Simulation summary

Formula; Space group; Case; Theory; Result; experimental value
δ-TiH2; Fm-3m; -; rSCAN; "density of states within about 0.2 eV of the Fermi level 0.555 states/eV per atom; mean Fermi velocity 1.970 10⁵ m/s"; -
LiCu2Ge; Fm-3m, cubic; -; LDA; "density of states within about 0.2 eV of the Fermi level 0.222 states/eV per atom; mean Fermi velocity 11.11 10⁵ m/s"; -
bcc Mo; -; +1% uniaxial deformation along [111]; r2SCAN; "density of states within about 0.2 eV of the Fermi level 0.564 states/eV per atom; mean Fermi velocity 8.401 10⁵ m/s; Drude plasma energy (mean over directions) 8.641 eV; Drude plasma energy (in the basal plane) 8.629 eV; Drude plasma energy (along c) 8.664 eV; resistivity times mean free path, ρλ (mean over directions) 6.262 10⁻¹⁶ Ω m²"; "Mo (Im-3m): product of resistivity and mean free path 7.7 10⁻¹⁶ Ω m² (film, 295 K, by Fuchs' model, Fuchs-Sondheimer fit of resistivity against thickness); unstrained Mo (Im-3m): plasma energy 7.2 eV (295 K, Drude fit), plasma energy 7.5 eV"
CdZn; Fd-3m, cubic; -; PBEsol; "density of states within about 0.2 eV of the Fermi level 0.357 states/eV per atom; mean Fermi velocity 15.29 10⁵ m/s"; -
half-Heusler MgNiBi; -; -; PBEsol; "density of states within about 0.2 eV of the Fermi level 0.481 states/eV per atom; mean Fermi velocity 6.793 10⁵ m/s; shear modulus (Hill average) 39.14 GPa; Young's modulus (Hill average) 100.3 GPa; elastic constant C11 133.6 GPa; elastic constant C12 47.94 GPa"; -
HfWRuC; P-6m2, hexagonal; -; optB86b-vdW; density of states within about 0.2 eV of the Fermi level 0.490 states/eV per atom; -
Hf2TaC3; P-3m1; -; PBEsol; "density of states within about 0.2 eV of the Fermi level 0.233 states/eV per atom; Drude plasma energy (mean over directions) 5.215 eV; Drude plasma energy (in the basal plane) 5.214 eV; Drude plasma energy (along c) 5.218 eV; resistivity times mean free path, ρλ (mean over directions) 13.28 10⁻¹⁶ Ω m²; resistivity times mean free path, ρλ (in the basal plane) 13.26 10⁻¹⁶ Ω m²"; -
LaPt5; P6/mmm, hexagonal; -; revPBE; density of states within about 0.2 eV of the Fermi level 0.761 states/eV per atom; -
CrB-type CaSi; -; at p = 8 GPa; WC; "density of states within about 0.2 eV of the Fermi level 0.452 states/eV per atom; Drude plasma energy (mean over directions) 3.169 eV; resistivity times mean free path, ρλ (mean over directions) 21.82 10⁻¹⁶ Ω m²"; -
TaRuAgAl; I-4m2, tetragonal; -; PBEsol; "density of states within about 0.2 eV of the Fermi level 0.928 states/eV per atom; mean Fermi velocity 3.235 10⁵ m/s"; -
WMo; P21/m; on the lattice of TiMo; PBE; "density of states within about 0.2 eV of the Fermi level 0.530 states/eV per atom; mean Fermi velocity 7.266 10⁵ m/s"; -
WTaC2; Imm2, orthorhombic; at the lattice parameters of WMoC2; PBE; "density of states within about 0.2 eV of the Fermi level 0.555 states/eV per atom; mean Fermi velocity 3.449 10⁵ m/s"; -
GaCu; P3m1; -; PBEsol; "density of states within about 0.2 eV of the Fermi level 0.302 states/eV per atom; mean Fermi velocity 9.022 10⁵ m/s; Drude plasma energy (mean over directions) 8.705 eV; Drude plasma energy (in the basal plane) 9.007 eV; Drude plasma energy (along c) 8.067 eV; resistivity times mean free path, ρλ (mean over directions) 7.560 10⁻¹⁶ Ω m²"; -
TiTaN; P3m1; on the lattice of TiWN; RPBE; "density of states within about 0.2 eV of the Fermi level 0.261 states/eV per atom; mean Fermi velocity 4.009 10⁵ m/s"; -
A15 Nb3Sn; -; -; PBE; density of states within about 0.2 eV of the Fermi level 1.474 states/eV per atom; -
CuAl6; R-3, rhombohedral; at the lattice parameters of AgAl6; LDA; density of states within about 0.2 eV of the Fermi level 0.378 states/eV per atom; -